Computed values

PBE+D3(BJ) run on 2H-WSe2 (space group P63/mmc), -1.6% uniaxial strain along [1-100] (remark: without LO-TO splitting) finished: top zone-centre optical mode = 309 cm⁻¹ [expt.: unstrained WSe2 (P63/mmc): highest zone-centre phonon = 310 cm⁻¹ (resonant Raman scattering)]
PET-OMat-S (machine-learned potential) run on Sc3AlN4 (space group C2/m), -2.4% biaxial strain in the (001) plane (remark: without LO-TO splitting) finished: top zone-centre optical mode = 687 cm⁻¹
SevenNet-l3i5+D3(BJ) (machine-learned potential) run on InN (indium nitride) (space group F-43m, cubic) (remark: without LO-TO splitting) finished: top zone-centre optical mode = 441 cm⁻¹ [expt.: InN (F-43m): highest zone-centre phonon = 457 cm⁻¹ (film, Raman scattering)]
DFT-PBEsol run on WMoTe4, sheet, +2.4% biaxial strain in its plane (remark: without LO-TO splitting) finished: top zone-centre optical mode = 282 cm⁻¹
DFT-PBEsol run on AlIn4N5 (space group I4/mmm, tetragonal) (remark: without LO-TO splitting) finished: top zone-centre optical mode = 713 cm⁻¹
DFT-PBEsol run on GeHf3O8 (space group P-43m, cubic) (remark: without LO-TO splitting) finished: top zone-centre optical mode = 734 cm⁻¹
SevenNet-l3i5 (machine-learned potential) run on CCr2N (space group P4/mmm, tetragonal) (remark: not the ground state; without LO-TO splitting) finished: top zone-centre optical mode = 510 cm⁻¹
MACE-MPA-0 (machine-learned potential) run on MgO3Ru (space group R-3, rhombohedral) (remark: doubtful: it relaxed to a cell whose proportions differ from the given one's by over 8%; without LO-TO splitting) finished: top zone-centre optical mode = 543 cm⁻¹
DFT-PBE run on O4SnTi (space group I-4m2, tetragonal) (remark: without LO-TO splitting) finished: top zone-centre optical mode = 733 cm⁻¹
PBE+D3(BJ) run on SnSSe (space group P2/m), +1% uniaxial strain along [001] (remark: without LO-TO splitting) finished: top zone-centre optical mode = 300 cm⁻¹
DFT (LDA) run on C (carbon) (space group Cmcm, orthorhombic) (remark: without LO-TO splitting) finished: top zone-centre optical mode = 1370 cm⁻¹ [expt.: C (diamond, Fd-3m): highest zone-centre phonon = 1332.3 cm⁻¹ (triply degenerate, only first-order mode, Raman)]
PET-OMAD-S (machine-learned potential) run on Pt2Si (diplatinum silicide) (space group I4/mmm, tetragonal), (001)-plane biaxial strain: +1% (remark: without LO-TO splitting) finished: top zone-centre optical mode = 324 cm⁻¹
MACE-MPA-0 (machine-learned potential) run on ZnO (zinc oxide) (space group F-43m, cubic), applied [001]–[110] shear of +5.4% (remark: without LO-TO splitting) finished: top zone-centre optical mode = 357 cm⁻¹ [expt.: unstrained ZnO (P63mc): highest zone-centre phonon = 551.7 cm⁻¹ (single crystal, 10 K, inelastic neutron scattering)]
DFT (LDA) run on CuAlO2 (copper aluminum oxide) (space group P4mm, tetragonal) (remark: without LO-TO splitting) finished: top zone-centre optical mode = 845 cm⁻¹ [expt.: CuAlO2 (delafossite, R-3m): highest zone-centre phonon = 767 cm⁻¹ (powder, Raman spectroscopy)]
DFT-PBE run on half-Heusler GeNiTi (space group F-43m, cubic) (remark: without LO-TO splitting) finished: top zone-centre optical mode = 274 cm⁻¹
MACE-MPA-0+D3(BJ) (machine-learned potential) run on WGe2SiO8 (space group P3m1) (remark: without LO-TO splitting) finished: top zone-centre optical mode = 1087 cm⁻¹